formula  symmetry  theory  remark  result  observed
orthorhombic dicobalt titanate  Imma, No. 74  r2SCAN+U+rVV10  -  cell volume per atom 10.8 Å^3/atom  -
monoclinic V2TcO6 (vanadium technetium oxide)  C2/m, No. 12  r2SCAN  -  theoretical density 5.34 g cm⁻³; energy above the convex hull of competing phases 11 meV per atom; cohesive energy (E_coh) 5.93 eV atom⁻¹; density of states at the Fermi energy 0.09 per eV per atom  -
BiMnO3  Pnma  r2SCAN  -  cell volume per atom 12.1 Å^3/atom  -
orthorhombic Na2NiRh3B4 (sodium nickel rhodium boride)  C222, No. 21  r2SCAN  -  theoretical density 5.66 g cm⁻³; cohesive energy (E_coh) 5.05 eV atom⁻¹; density of states at the Fermi energy 0.169 per eV per atom  -
rhombohedral Cr3VO6 (chromium vanadium oxide)  R-3, No. 148  r2SCAN+U  -  E_f -2.41 eV atom⁻¹  -
rhombohedral Lu10Mn12CuC18 (lutetium manganese copper carbide)  R3m, No. 160  r2SCAN  the magnetic order is undecided  site magnetic moment (max.) 1.53 Bohr magnetons; μ_0M_s 0.02 T; magnitude of the spin polarisation P at the Fermi energy 57 %  -
monoclinic CsBa2Cr2F9 (cesium barium chromium fluoride)  C2, No. 5  r2SCAN+U  -  cell volume per atom 15.8 Å^3/atom  -
cubic ZrB6 (zirconium boride)  Pm-3m, No. 221  r2SCAN  -  theoretical density 3.86 g cm⁻³; energy above the convex hull of competing phases 383 meV per atom; cohesive energy (E_coh) 6.19 eV atom⁻¹  -
orthorhombic Mn3Cu3GeAs2  Pmmn, No. 59  r2SCAN  -  E_f -0.21 eV atom⁻¹  -
Na2MgF4  I4/mmm  r2SCAN0  -  cell volume per atom 12.1 Å^3/atom  -
monoclinic LiBH4S4  Pc, No. 7  HSE06  -  theoretical energy gap 4.87 eV  -
tetragonal Ba2Mn3Sb2O2  I4/mmm, No. 139  r2SCAN+rVV10  -  site magnetic moment (max.) 4.07 Bohr magnetons; μ_0M_s 0.00 T; magnitude of the spin polarisation P at the Fermi energy 0.0 %; ferromagnetic stabilization energy relative to the lowest competing magnetic order -242 meV per magnetic atom  ordered moment = 3.617 μB (tetragonal layered 2322-type, single crystal, for Mn, 6 K, single-crystal neutron diffraction)